Q: What does PET-OMAD-S (machine-learned potential) give for TaLaBa2O6 (R-3) (+4.5% biaxial strain in the (0001) plane, other dimensions held) (remark: without LO-TO splitting)?
A: The highest zone-center phonon is 674 cm-1.

Task: estimate the DFT-PBEsol result for cubic perovskite potassium tantalate.
Answer: volume 13 Å³/atom
In experiments on it, the volume is 12.69 Å³/atom (298 K, diffraction).

Q: What does PET-OMAD-S+D3(BJ) (machine-learned potential) give for BiVC2 (P63mc) (remark: doubtful: it relaxed to a cell whose proportions differ from the given one's by over 8%)?
A: The formation energy is 1.0 eV/atom.

Task: estimate the AM05 result for hcp Co (P63/mmc).
Answer: magnetic moment 1.5 μB/atom
Experiment gives it a saturation moment per atom of 1.71 μB (hexagonal, low temperature).